Simulation summary

Formula  Symmetry  Case  Method  Remark  Result  expt.
tetragonal BBaCuLaO₅  P4bm  +1.5% shear strain between [001] and [100]  r²SCAN  -  density of states N(E) averaged over approximately EF ± 0.4 eV 0.098 states/eV per atom; strain energy per atom 0.422 meV atom⁻¹; shear stress τ 0.683 GPa  -
rhombohedral Al₂GaLuO₆  R3  -  r²SCAN  -  electron effective mass 0.38 m_0  -
orthorhombic GeSiSn  Imm2  -  r²SCAN  -  volume per atom 26 Å³ per atom  -
orthorhombic Si₂Ta₃Zr  Pmc2₁  -  PET-MAD-S 1.6 (machine-learned potential)  -  volume per atom 17 Å³ per atom  -
S₂Sb₂SnTe₂  -  freestanding sheet, +4% biaxial strain in its plane  GGA-PBE  -  theoretical direct band gap 0.407 eV  -
SiO2  P6222  +1.5% uniaxial strain along [1-100]  r²SCAN  -  cell length a 5.117 Å; unit cell dimension c 5.501 Å; crystal density 2.420 g/cm^3; average nearest-neighbour interatomic distance 1.610 Å; shortest bond length from O to its first coordination sphere 1.608 Å; maximum first-shell O–neighbour separation r_max 1.612 Å  unstrained SiO2 (β-quartz, P6222): a = 4.999, c = 5.459 Å, density = 2.53 g/cm³ (high-temperature form)
monoclinic MgS₁₀Zn  C2/m  on the lattice of MgCdS10  PBE+D3(BJ)  doubtful  orientationally averaged effective hole mass (harmonic average) 0.617 m_0  -
cubic Ca₃O₄Zn  Pm3̄m  -  MACE-MPA-0 (machine-learned potential)  -  ΔHf -2.6 eV atom⁻¹  -
trigonal N₃Nb₂Si  P3̄m1  -  SevenNet-l3i5 (machine-learned potential)  -  volume per atom 10 Å³ per atom  -
rhombohedral Mn₂O₆TiZr  R3  -  GGA-PBEsol  not the ground state  electron effective mass 2.74 m_0  -
tetragonal Co₂Si₂Zr  I4/mmm  -3% biaxial strain in the (110) plane, other dimensions held  GGA-PBE  -  average nearest-neighbour interatomic distance 2.323 Å; shortest bond length from Co to its first coordination sphere 2.202 Å; maximum first-shell Co–neighbour separation r_max 2.202 Å  -
tetragonal HfS₄Zr  P4̄m2  -  GGA-PBE  -  volume per atom 21 Å³ per atom  -
monoclinic MgO₂Zn  Pm  -1% biaxial strain in the (001) plane  LDA  -  theoretical direct band gap 2.324 eV  MgO2Zn (alloy, P63mc): band gap = 4.5 eV (film)
monoclinic Al₄AsP₃  Cm  -  SCAN  doubtful: it includes the strain energy of another functional's geometry  ΔHf -0.7 eV atom⁻¹  -
rhombohedral SeTeZn₂  R3m  -  MACE-MPA-0 (machine-learned potential)  -  volume per atom 27 Å³ per atom  -
trigonal Mn₂Te₃Zn  P3̄m1  -  GGA-PBE  -  net spin moment 1.4 Bohr magnetons per atom  -